We ran DFT-r2SCAN on Hf₇Co₃ (space group P6₃mc) and found that its minimum Hf–Co interatomic distance is 2.51 Å. We ran DFT-r2SCAN on Zr2Zn16In (space group R3m) and found that its ⟨ε2^inter⟩ (800–2500 nm) is 35. We ran r2SCAN+SOC on CaBi₂PdO₆ (space group R3) and found that its SOC-corrected r2SCAN band gap is 1.30 eV. We ran DFT-r2SCAN on ordered LaRh₂Sn₀.₅Ge₁.₅ (space group P4̄m2) and found that its formation energy per atom is -0.90 eV/atom. We ran DFT-r2SCAN on La₂Co₂Te (space group P6₃/mmc) and found that its 5d-projected local density of states at the Fermi level per eV per lanthanum atom is 0.55, its 4f-projected local density of states at the Fermi level per eV per lanthanum atom is 0.034, its 3d-projected local density of states at the Fermi level per eV per cobalt atom is 0.23, its 5s-projected local density of states at the Fermi level per eV per tellurium atom is 0.007 and its 5p-projected local density of states at the Fermi level per eV per tellurium atom is 0.071. We ran DFT-r2SCAN on Sc₂PdGe (space group Fm3̄m) and found that its n(Sc 3d) per atom summed over filled states is 1.8, its EF-referenced center of mass of the occupied Sc 3d partial DOS is -2.51 eV, its n(Pd 4d) per atom summed over filled states is 9.3, its EF-referenced center of mass of the occupied Pd 4d partial DOS is -3.64 eV, its n(Ge 4s) per atom summed over filled states is 1.5 and its EF-referenced center of mass of the occupied Ge 4s partial DOS is -9.15 eV. We ran r2SCAN+rVV10 shifted to the HSE06 gap on HoPaSe₄ (space group C2/m) and found that its refractive index at 589 nm nearly parallel to a* is 2.54, its real part of the refractive index for E ∥ b at 589 nm is 3.06 and its refractive index at 6° from [001] at a wavelength of 589 nm is 3.09. When C₁₄H₁₀ClNO₂ (space group Cc) is calculated with DFT-HSE06, the calculated band gap is 3.84 eV. We ran DFT-r2SCAN on Pt₇Ge₂Sb (space group I4/mmm) and found that its reflectance at a wavelength of 450 nm is 54 %, its reflectance at a wavelength of 550 nm is 58 %, its reflectance at a wavelength of 633 nm is 64 % and its reflectance at a wavelength of 650 nm is 65 %. We ran r2SCAN+rVV10 on InTe₂Se (space group P2₁/m) and found that its shear elastic modulus is 12.0 GPa, its modulus of elasticity is 32.4 GPa, its Poisson's ratio is 0.35, its mass density is 6.27 g/cc, its bulk modulus under hydrostatic loading is 35.0 GPa and its universal anisotropic index is 4.8. We ran DFT-r2SCAN on La6Mg23Ir (space group Fm-3m) and found that its dip position in the reflection spectrum is 440 nm and its dip reflectance is 59 %. When Ca6Bi3O (space group Cmc21) is calculated with r2SCAN+rVV10, the μ0M is 0.020 T and the electron spin polarisation at εF is 13 %. When C16H15N3O2 (space group Cc) is calculated with r2SCAN+rVV10, the electron effective mass m* is 2.20 mₑ. When AcPtH2 (space group R-3m) is calculated with DFT-r2SCAN, the unscreened intraband plasma energy is 4.35 eV, the unscreened plasma energy (minimum over polarisation directions) is 4.26 eV, the lowest-energy plasmon is 2.26 eV, the width of the transparent region above the plasmon frequency is 0.00 eV, the plasmonic quality factor −ε1/ε2 at 633 nm is 0.73 and the fraction of incident sunlight absorbed by an opaque specimen is 53 %. We ran r2SCAN+rVV10 on ordered Y₃GeTe₀.₅Se₁.₅ (space group C2/m) and found that its reflectance at a wavelength of 450 nm is 32 %, its reflectance at a wavelength of 550 nm is 30 %, its reflectance at a wavelength of 633 nm is 34 % and its reflectance at a wavelength of 650 nm is 34 %. We ran DFT-r2SCAN on BaPt₂Al₃ (space group C2/m) and found that its ρλ along the worst axis is 45.3 ×10⁻¹⁶ Ω m². When Sr₃CrTa₂O₉ (space group P3̄m1) is calculated with r2SCAN+U, the shear elastic modulus is 105 GPa, the modulus of elasticity is 264 GPa, the Poisson's ratio is 0.26, the mass density is 7.23 g/cc, the bulk modulus under hydrostatic loading is 186 GPa and the universal anisotropic index is 0.22. We ran r2SCAN+rVV10 shifted to the HSE06 gap on K₂FeSe₂ (space group Ibam) and found that its n(0) is 2.24, its clamped-ion dielectric permittivity ε(∞) is 5.01, its Δn (long-wavelength limit) is 0.475, its birefringence at a wavelength of 589 nm is 0.951, its energy at which direct absorption first reaches 1 per micrometre is 1.88 eV and its calculated absorption threshold measured from the band-gap energy is 0.04 eV. We ran DFT-r2SCAN on BaAuIn₂Al (space group I4mm) and found that its n(In 5p) per atom summed over filled states is 2.3, its EF-referenced center of mass of the occupied In 5p partial DOS is -2.80 eV, its n(Al 3p) per atom summed over filled states is 2.4 and its EF-referenced center of mass of the occupied Al 3p partial DOS is -2.70 eV. We ran DFT-r2SCAN on La5MgGa4 (space group P4/mmm) and found that its ε2^inter(0.5 eV) is 37, its ε2^inter(0.75 eV) is 46, its ε2^inter(1 eV) is 50, its ε2^inter(1.25 eV) is 52, its ε2^inter(1.5 eV) is 33 and its ε2^inter(2 eV) is 23. Experiment gives LaCoGe3 (I4mm) a band gap of 0 eV (a metal, no gap). When LaCoGe3 (space group I4mm) is calculated with DFT-r2SCAN, the calculated band gap is 0.00 eV. When KNa₂O(OH) (space group I4mm) is calculated with r2SCAN shifted to the HSE06 gap, the n(0) is 1.61, the clamped-ion dielectric permittivity ε(∞) is 2.58, the real refractive index (589 nm) is 1.64, the Δn (long-wavelength limit) is 0.048, the birefringence at a wavelength of 589 nm is 0.052 and the Abbe number (νd) is 26. We ran DFT-r2SCAN on ordered Ga₀.₅Al₀.₅N (space group I4̄2d) and found that its Ga-site Vzz is 0.54 ×10²¹ V/m², its quadrupole asymmetry parameter for gallium is 0.00, its unsigned quadrupole coupling constant (QCC) of Ga is 2.22 MHz, its highest ν_NQR(Ga) is 1.11 MHz, its Al-site Vzz is -0.21 ×10²¹ V/m² and its quadrupole asymmetry parameter for aluminum is 0.00. We ran DFT-r2SCAN on Mg₄Au₅Ge (space group P4/mmm) and found that its reflectance at a wavelength of 450 nm is 80 %, its reflectance at a wavelength of 550 nm is 79 %, its reflectance at a wavelength of 633 nm is 80 % and its reflectance at a wavelength of 650 nm is 80 %. We ran r2SCAN+rVV10 on CaInSe₂ (space group P4/mmm) and found that its elastic modulus c11 is 93.5 GPa, its elastic modulus c12 is 41.4 GPa, its elastic modulus c13 is 36.4 GPa, its elastic modulus c33 is 92.7 GPa, its elastic modulus c44 is 16.5 GPa and its elastic modulus c66 is 39.3 GPa. We ran r2SCAN+rVV10 on Rb₂Ga₂Se₃ (space group C2/m) and found that its avg. Bader vol. (Rb) is 28.0 Å³, its avg. Bader vol. (Ga) is 18.2 Å³ and its avg. Bader vol. (Se) is 37.9 Å³. When UO₂(H₂PO₂)₂·H₂O (space group P2₁/c) is calculated with r2SCAN+rVV10, the formation energy per atom is -1.65 eV/atom. When C19H14Cl2O2 (space group P-1) is calculated with r2SCAN+rVV10 shifted to the HSE06 gap, the energy at which direct absorption first reaches 1 per micrometre is 4.46 eV, the calculated absorption threshold measured from the band-gap energy is 0.01 eV, the energy at which direct absorption first reaches 10 per micrometre is 4.56 eV, the α_direct at λ = 589 nm is 0.00 per μm and the ideal PCE at 0.5 μm absorber thickness (direct transitions only) is 0.0 %. When iridium-193 Mössbauer spectra of Hf₄NiIr (space group I422) is calculated with DFT-r2SCAN, the chemical isomer shift of Ir relative to iridium metal is 2.67 mm/s. When Na₂NpO₃ (space group C2/m) is calculated with r2SCAN+U, the μ0M is 0.41 T. When CaAlOsO₆ (space group P3̄1c) is calculated with DFT-r2SCAN, the magnetic moment is 0.11 μ_B/atom. We ran DFT-r2SCAN on Tc₂P₃ (space group C2/m) and found that its reflectance at a wavelength of 450 nm is 43 %, its reflectance at a wavelength of 550 nm is 44 %, its reflectance at a wavelength of 633 nm is 42 % and its reflectance at a wavelength of 650 nm is 42 %.